First-principles data

When rhombohedral Hf₃W₃Ga₂ (#155) (+1.5% biaxial strain parallel to (0001), zero out-of-plane strain) is calculated with PET-OMat-S (machine-learned potential), the strain energy is 8.337 meV atom⁻¹ and the average in-plane normal stress (+ tensile, − compressive) is 4.876 GPa. When MnGa2O4 (Fd-3m) is calculated with PBEsol, the electron effective mass m* is 0.27 m₀. When trigonal InGaAl₂O₆ (#164) is calculated with PBEsol, the heat of formation is -2.42 eV atom⁻¹. We ran HSE06@PBE on YInN2 (P21/m) (+1.5% biaxial strain in the (010) plane) and found that its calculated band-gap energy is 1.31 eV. When In2NSb (P3m1) (on the lattice of In2NAs) is calculated with PBE, the density of states N(E) averaged over approximately E_F ± 0.2 eV is 0.299 states/eV per atom. We ran GW (G₀W₀@PBE) on Sn2HfGeN4 (Cm) and found that its calculated band-gap energy is 1.73 eV. When SrPbTi2O6 (I-42m) (+2.25% biaxial strain in the (110) plane, other dimensions held) is calculated with PBE, the calculated smallest direct gap is 1.793 eV. When pyrite-type RuTe₂ is calculated with PBE, the polycrystalline shear modulus in the Voigt-Reuss-Hill approximation is 76.81 GPa, the Hill-averaged Young's modulus is 188.0 GPa, the elastic stiffness c11 is 245.0 GPa, the elastic stiffness c12 is 47.48 GPa, the elastic stiffness c44 is 64.87 GPa and the ν (Hill average) is 0.224. When rhombohedral MgZnNBr (#160) (0.5 GPa) is calculated with PBE+D3(BJ), the volume per atom is 14.7 Å^3/atom. We ran LDA on trigonal Sn₂Si₆C₇Ge (#156) ((0001) in-plane biaxial strain of +1.6%) and found that its volume per atom is 12.9 Å^3/atom. We ran PBE+D3 on orthorhombic Ga₃PAsSb (#44) (+2.4% [001] uniaxial strain) and found that its electron effective mass m* is 0.04 m₀. We ran r2SCAN on rhombohedral MgZnSn₂O₆ (#146) (8 GPa) and found that its electron effective mass m* is 0.28 m₀. We ran PBE on Ba2SrTi3O9 (P4/mmm) and found that its heat of formation is -3.11 eV atom⁻¹. When TaZrTi2Si4 (Pmmm) is calculated with PBE, the density of states N(E) averaged over approximately E_F ± 0.2 eV is 0.565 states/eV per atom. We ran PET-OMat-S (machine-learned potential) on orthorhombic Ir₃Ni₅ (#35) and found that its heat of formation is 0.01 eV atom⁻¹. When monoclinic Ba₂LaAg₅S₆ (#12) ((001) in-plane biaxial strain of -2.4%) is calculated with HSE06@PBE, the calculated smallest direct gap is 2.439 eV. As measured, unstrained CuPd (Pm-3m) has a volume of 13.34 Å³/atom (diffraction). We ran MEAM (force field) on B2 CuPd (Pm-3m) (-2% biaxial strain in the (001) plane) and found that its volume per atom is 12.7 Å^3/atom. We ran PBEsol on rhombohedral LaPt₂Si (#166) (lattice fixed to that of LaNi₂Si) and found that its density of states N(E) averaged over approximately E_F ± 0.2 eV is 0.445 states/eV per atom and its mean Fermi speed is 6.583 10⁵ m/s. We ran optB88-vdW on rhombohedral MoReS₂Se₂ (#160) and found that its density of states N(E) averaged over approximately E_F ± 0.2 eV is 0.642 states/eV per atom. We ran PBE on trigonal InBN₂ (#156) and found that its volume per atom is 10.7 Å^3/atom. We ran MACE-MPA-0 (machine-learned potential) on NiPtAu2 (P-6m2) and found that its heat of formation is 0.12 eV atom⁻¹. We ran PBEsol on monoclinic W₂GeSi₃ (#8) (+1% [001] uniaxial strain) and found that its volume per atom is 13.8 Å^3/atom. When SiHfCN (P4/mmm) is calculated with PBE, the volume per atom is 11.3 Å^3/atom. We ran r2SCAN on hexagonal La₃Ag₃Si₂Ge (#174) ((0001) in-plane biaxial strain of +0.5%) and found that its length of lattice vector a is 7.422 Å, its lattice constant c is 4.378 Å, its density ρ is 6.909 g/cc, its average nearest-neighbor distance is 2.921 Å, its shortest bond length from Si to its first coordination sphere is 2.835 Å and its distance from Si to its farthest first-shell neighbor is 3.128 Å. When monoclinic RuCoNi₂ (#9) (+2.4% [100] uniaxial strain) is calculated with PBE, the density of states N(E) averaged over approximately E_F ± 0.2 eV is 1.444 states/eV per atom, the spin polarisation near the Fermi level is -32.85 %, the maximum site-projected spin moment is 1.641 μ_B, the strain energy is 5.217 meV atom⁻¹ and the uniaxial tensile stress (negative in compression) is 5.954 GPa. We ran r2SCAN on rock salt ScSb (#225) and found that its density of states N(E) averaged over approximately E_F ± 0.2 eV is 0.145 states/eV per atom. When tetragonal Sr₂SnTiO₆ (#123) is calculated with PW91, the calculated band-gap energy is 1.87 eV. We ran PBEsol on orthorhombic Ta₂NbWMo₂ (#35) and found that its density of states N(E) averaged over approximately E_F ± 0.2 eV is 0.659 states/eV per atom. When W3MoO12 (P4/mmm) is calculated with PBEsol (remark: doubtful: the gap is so narrow that the bands may be inverted), the m_h* (harmonic average over directions) is 1.738 m₀. In the lab, MnTe (P63/mmc) shows a volume of 25.08 Å³/atom (diffraction). When hexagonal MnTe (#194) is calculated with LDA, the volume per atom is 21.5 Å^3/atom. When orthorhombic Zr₃Ti₅Si₈ (#25) (6 GPa) is calculated with PBE, the density of states N(E) averaged over approximately E_F ± 0.4 eV is 0.569 states/eV per atom. When unstrained TiSi2 (Fddd) is measured, the volume is 14.14 Å³/atom (diffraction). We ran PBE on C54-TiSi₂ ((010) in-plane biaxial strain of -3%) and found that its volume per atom is 13.4 Å^3/atom.